hybrid DFT (HSE06) gives a neutral Sn antisite on the W site (next to 1 S and 5 Se) in W3SnS4Se4 (space group Pm, #6) (24-atom cell, from the pure elements) (remark: doubtful: it includes the strain energy of another functional's geometry) a formation enthalpy of 4.32 eV. hybrid DFT (HSE06) gives YCuBC(100) (space group P4/nmm, #129) (7.1 Å film) a computed band gap of 0.00 eV. hybrid DFT (HSE06) predicts that NbW3Mo2(110) (space group P4/mmm, #123) (8.9 Å film) (remark: doubtful: it includes the strain energy of another functional's geometry) has a surface energy γ of 3.38 J/m^2. vdW-DF-cx predicts that ScHfIrCu(110) (space group F-43m, #216) (6.8 Å film) (remark: doubtful: it includes the strain energy of another functional's geometry) has a surface energy γ of 1.98 J/m^2. DFT (PBEsol) gives Fe substituting for Sb in rhombohedral Sb (space group R-3m) (1 in 32) a substitution energy E_sub of 1.70 eV. hybrid DFT (HSE06) gives Cd2HgS3(010) (space group Cmc21, #36) (3.6 Å film) an ionization potential (IP) of 6.18 eV. hybrid DFT (HSE06) predicts that a Ge dopant on a W site in ω-tungsten diboride (1 in 16) has a substitution energy E_sub of 4.72 eV. hybrid DFT (HSE06) predicts that the neutral C vacancy (site 1 of 2) in ZrNb2C3 (space group Immm, #71) (30-atom cell) has a near-Fermi-level density of states (DOS, window half-width ≈ 0.4 eV) of 0.254 states/eV per atom. hybrid DFT (HSE06) predicts that Cu substituting for Te (site 1 of 5) in Ga7Te10 (space group R32) (1 in 20) (remark: doubtful: it includes the strain energy of another functional's geometry) has a substitution energy E_sub of 3.48 eV. DFT (PBEsol) predicts that Bi substituting for Te (site 2 of 3) in Zn4STe3 (space group P3m1) (1 in 12) has a substitution energy E_sub of 1.74 eV. DFT (r2SCAN) predicts that Ta2Nb7 (space group C2/m) has a mean atomic volume of 18.0 Å3/atom. hybrid DFT (HSE06) gives the (100) surface of Ca2B2SiO7 (space group P-421m) (3.5 Å film) a computed minimum direct band gap of 5.534 eV. HLE17 predicts that Ta substituting for Ge in stannite Cu2HgGeS4 (space group I-42m) (1 in 4) (remark: doubtful) has a total magnetic moment per cell of 0.185 μB and a maximum local spin moment of 0.140 μB. DFT (r2SCAN) predicts that a substitutional Ru atom in alpha-titanium (1 in 36) has a near-Fermi-level density of states (DOS, window half-width ≈ 0.4 eV) of 1.198 states/eV per atom. DFT (r2SCAN) predicts that Y5N(11-20) (space group R-3m, #166) (6.9 Å film) has an E_vac − EF of 2.98 eV. DFT (r2SCAN) predicts that SrMg4Ag2(001) (space group P42/mnm, #136) (9.1 Å film) has an E_vac − EF of 3.37 eV. DFT (r2SCAN) predicts that a sheet of CdI2-type cobalt dibromide (2 layers) has a computed band gap of 1.49 eV. When CoBr2 (P-3m1) is measured, the band gap is 3.0 eV (film, 1 layer, scanning tunnelling spectroscopy). MS1 gives Nb8Mo6IrRu (space group Fmmm, #69) (remark: doubtful: it includes the strain energy of another functional's geometry) an energy relative to the composition-weighted average of Nb4Mo3Ru and Nb4Mo3Ir in their Pmmm forms of -1.748 meV/atom. DFT (r2SCAN) gives a Mo dopant on a Si site (site 3 of 3) in 6H-carborundum (space group P63mc, #186) (1 in 24) (remark: doubtful) a maximum local spin moment of 1.116 μB. HISS+SOC gives Cs5HBr4 (space group I4/mmm, #139) a computed band gap of 4.01 eV. HISS gives SrZnSn2(010) (space group P21/m, #11) (11.3 Å film) a near-Fermi-level density of states (DOS, window half-width ≈ 0.2 eV) of 0.331 states/eV per atom. HISS gives the neutral S vacancy (site 2 of 3) in a sheet of ZnPS3 (30-atom cell) (remark: doubtful) an electron affinity of 3.37 eV. DFT (r2SCAN) predicts that a H dopant on an O site (site 1 of 3) in Mg5ZnO6 (space group R32, #155) (1 in 24) has a substitution energy E_sub of 6.93 eV. hybrid DFT (HSE06) gives the (11-20) surface of InGa4P5 (space group R3m) (5.9 Å film) a surface energy γ of 0.83 J/m^2. r²SCAN+D4+SOC gives a sheet of CuBi (space group Pmma) (1 layer) an E_vac − EF of 3.81 eV. DFT (r2SCAN) predicts that a neutral Ga-on-In antisite (site 2 of 3) in In3Ga2N5 (space group R3m) (30-atom cell) has a mean outward displacement of first-shell atoms from the defect site of -0.157 Å and a greatest distance moved by any host atom of 0.172 Å. hybrid DFT (HSE06) gives MgCd2Zn2S5(100) (space group Imm2, #44) (7.9 Å film) an electron affinity of 3.58 eV. DFT (PBEsol) gives YFeGe (space group I4/mmm, #139) an a of 4.010 Å, a c-axis length of 13.29 Å, a ρ of 6.755 g/cm3, an avg. NN distance rNN of 2.575 Å and a minimum nearest-neighbour distance of 2.449 Å. r²SCAN+rVV10+SOC predicts that Pb2STe(11-20) (space group R3m, #160) (10.6 Å film) (remark: doubtful: it includes the strain energy of another functional's geometry) has a surface energy γ of 0.40 J/m^2. mBEEF gives PtTe(101) (space group P42/mmc, #131) (6.8 Å film) an E_vac − EF of 5.37 eV. DFT (r2SCAN) gives Mg2RuPt9 (space group P4/mmm, #123) an a of 3.914 Å and a c-axis length of 11.80 Å. DFT (r2SCAN) predicts that a Te dopant on a Se site (site 1 of 2) in Sc3SbSe2 (space group C2/c, #15) (1 in 12) has a substitution energy E_sub of 1.03 eV.